Computed values

With r²SCAN, we obtain for NdIr2Cd (Pmma) a volume of 20.9 Å³/atom. With optB88-vdW, we obtain for Sc3Hf2TaPt6 (No. 65) a volume of 17.9 Å³/atom. Calculations on cobalt digermanide (CoGe2) (No. 12) (+2% (001) biaxial strain) with SevenNet-0 (machine-learned potential) yield a volume of 14.9 Å³/atom. Calculations on Pt10CdIn (No. 65) (+1.6% (001) biaxial strain) with r²SCAN yield a volume of 16.0 Å³/atom. With r²SCAN, we obtain for Au6InSb (No. 25) (-3% [100] uniaxial strain) a volume of 18.9 Å³/atom. With GGA-PBEsol, we obtain for Hf3Zr2N4 (No. 12) (at 5 GPa) a volume of 12.5 Å³/atom. Calculations on VSCl (C2/m) (-1.6% uniaxial strain along [010]) with r2SCAN+D3(BJ) yield a volume of 18.0 Å³/atom. Calculations on rock-salt yttrium monoselenide (-0.8% [001] uniaxial strain) with HSE yield a volume of 23.5 Å³/atom. As measured, unstrained YSe (Fm-3m) has a volume of 23.19 Å³/atom (diffraction). Calculations on Sc4IrAg2Zn (No. 166) (at 12 GPa) with r²SCAN yield a volume of 17.0 Å³/atom. Calculations on Co3CuInBi (No. 156) with AM05 yield a volume of 13.9 Å³/atom. Calculations on Ni4CuIn5 (No. 156) with GGA-PBEsol yield a volume of 16.5 Å³/atom. Calculations on Pb4STe3 (No. 166) with r²SCAN yield a volume of 32.6 Å³/atom. Calculations on Ti2VPtN (P4/mmm) (-0.5% biaxial strain in the (110) plane) with vdW-DF-C09 yield a volume of 12.8 Å³/atom. Calculations on C28H12F4N4O2S2 (No. 2) with r2SCAN+D3(BJ) yield a volume of 11.0 Å³/atom. When C28H12F4N4O2S2 (P-1) is measured, the volume is 11.58 Å³/atom (298 K, diffraction). Calculations on Mo3S4Te2 (P3m1) with vdW-DF3-opt2 yield a volume of 20.7 Å³/atom. With SG4, we obtain for Sr2CoGe (R3m) a volume of 30.0 Å³/atom.